BaLi4P2 (R-3m) by PET-OMat-S (machine-learned potential) → V/N 19.3 Å3/atom
Mg2Ti2Ir2InAl (P-4m2), -0.5% biaxial strain in the (001) plane by MACE-MPA-0 (machine-learned potential) → V/N 16.1 Å3/atom
C₂In₁₂NP₃ (#1), (001) plane strained biaxially by -1.2% by r²SCAN → V/N 20.4 Å3/atom
Y4AsN2Se (P2/m) by r2SCAN+SOC → V/N 19.0 Å3/atom
CdNi2 (Pnma) by r2SCAN+rVV10 → V/N 13.0 Å3/atom
Bi₄Cl₄S₂SeTe (#8) by PET-OMat-S+D3(BJ) (machine-learned potential) → V/N 29.6 Å3/atom
zirconium germanate (ZrGeO₄) (#8) by r²SCAN → V/N 13.0 Å3/atom [experiment: ZrGeO4 (I41/a): volume = 10.41 Å³/atom (diffraction)]
CoGeV (#129) by PBEsol → V/N 14.1 Å3/atom
Ni3Pt (P63/mmc) by LDA → V/N 11.3 Å3/atom
Ca₈Rh (#225) by mBEEF → V/N 40.6 Å3/atom
Ta11Cr (Cmmm), -0.8% biaxial strain in the (100) plane by PET-OMat-S (machine-learned potential) → V/N 17.7 Å3/atom
Pb2ZnWO6 (Fm-3m) by PBEsol → V/N 12.7 Å3/atom
Ba₃O₆Sr₂Zn (#5) by MACE-MPA-0+D3(BJ) (machine-learned potential) → V/N 18.4 Å3/atom
silver thiophosphate (Ag₃PS₄) (#215) by PET-OMAD-S (machine-learned potential) → V/N 20.9 Å3/atom [experiment: Ag3PS4 (Pmn21): volume = 21.32 Å³/atom (diffraction)]
rubidium lithium molybdate (RbLiMoO₄) (#159), (0001) plane strained biaxially by +0.5% by HSE06 → V/N 18.6 Å3/atom
Fe₃HoZn₂ (#191) by PBEsol → V/N 14.4 Å3/atom